Computed values

formula & space group & system & functional & remark & result & observed \\
\hline
IrV2RuO6 & #146 & - & HSE06 & doubtful & largest on-site spin moment 1.862 Bohr magnetons & - \\
Ga3AlSb4 & #156 & - & PBE & - & ΔEf -0.16 eV atom⁻¹ & - \\
SrSnO3 & P4/mbm & -0.8% biaxial strain in the (001) plane & PBE & - & elastic strain energy 1.534 meV per atom; avg. in-plane stress (+ = tension) -2.012 GPa & - \\
CdPO3 & #146 & under uniaxial strain of +1.2% in the [0001] direction & SevenNet-l3i5 (machine-learned potential) & - & atomic volume 18.0 Å³/atom & - \\
δ-TiH2 & Fm-3m & - & PET-OMat-S (machine-learned potential) & - & frequency of the lowest Γ-point optical mode (negative values denote imaginary frequencies) 1082 cm-1 & - \\
Pt3NiGeSi3 & Pm & +2% uniaxial strain along [100] & PBE & - & electronic DOS in a window of about ±0.2 eV centered on the Fermi energy 0.276 states/eV per atom & - \\
MoTe2 & - & sheet, +3% uniaxial strain along a shortest lattice vector & LDA & - & vacuum work function 4.81 eV & - \\
TiSnSe4 & - & free-standing 2D crystal & r²SCAN & - & vacuum work function 5.94 eV & - \\
InAuSb2 & #12 & - & PBE & - & ΔEf -0.02 eV atom⁻¹ & - \\
TiMoCoAl & #47 & ε_biax = +1.5% in the (010) plane & r2SCAN+rVV10 & - & electronic DOS in a window of about ±0.2 eV centered on the Fermi energy 1.059 states/eV per atom; Fermi-surface average of vF 3.109 10⁵ m/s; elastic strain energy 5.594 meV per atom; avg. in-plane stress (+ = tension) 4.372 GPa & - \\
GeReS2Se2 & #156 & - & SevenNet-0 (machine-learned potential) & doubtful: it includes the strain energy of another functional's geometry & ΔEf -0.21 eV atom⁻¹ & - \\
SnSi3Ge4 & #38 & +3.6% [100]/[001] shear strain & GFN1-xTB (tight binding) & - & elastic strain energy 3.489 meV per atom; shearing stress (τ) 1.302 GPa & - \\
cubic barium titanium oxide & #221 & ε_biax = -0.8% in the (001) plane & LDA & - & conduction-band effective mass 0.53 m_e & BaTiO3 (P4mm): electron mass = 6.5 m_e (n-type) \\
Sc3NiC4 & #71 & - & PBEsol & - & ΔEf -0.51 eV atom⁻¹ & - \\
CrMnBi2 & #58 & - & LDA & - & calculated band-gap energy 0.00 eV & - \\
ScInN2 & #123 & - & MS2 & doubtful: it includes the strain energy of another functional's geometry & ΔEf -0.88 eV atom⁻¹ & - \\
GaS & - & sheet & PBE+D3(BJ) & doubtful & directionally averaged hole effective mass (harmonic mean) 3.015 m_e & - \\
Li3CuB4C4 & #10 & under uniaxial strain of +3% in the [001] direction & PBEsol0 & - & calculated band-gap energy 1.48 eV & - \\
Fe3Co3Si2 & #160 & ε_biax = +0.5% in the (0001) plane & LDA & - & electronic DOS in a window of about ±0.2 eV centered on the Fermi energy 0.794 states/eV per atom; spin polarization near the Fermi level -35.27 %; largest on-site spin moment 2.496 Bohr magnetons; elastic strain energy 0.759 meV per atom; avg. in-plane stress (+ = tension) 2.525 GPa & - \\
CdZnSSe & P3m1 & +1% biaxial strain in the (0001) plane, other dimensions held & HSE06@PBE & - & calculated band-gap energy 1.95 eV & Cd0.5Zn0.5S0.5Se0.5 (wurtzite, P63mc): band gap = 2.45 eV (film, 300 K, optical transmission) \\
Pb3SnRu2O9 & #123 & ε_biax = +1.5% in the (110) plane & PBE & - & largest on-site spin moment 1.294 Bohr magnetons & - \\
HgZnGaSb2 & #10 & under 2 GPa pressure & PBE+D3(BJ) & - & electronic DOS in a window of about ±0.2 eV centered on the Fermi energy 0.394 states/eV per atom & - \\
scheelite zirconium orthogermanate & - & under uniaxial strain of +2.25% in the [001] direction & SevenNet-l3i5 (machine-learned potential) & - & elastic strain energy 3.395 meV per atom; tension-positive uniaxial stress 4.370 GPa & - \\
1T-hafnium disulphide & - & - & PBE+D3(BJ) & - & εs 30.1 & static permittivity = 20.5 (CdI2 type, in the basal plane, 298 K, infrared reflectance) \\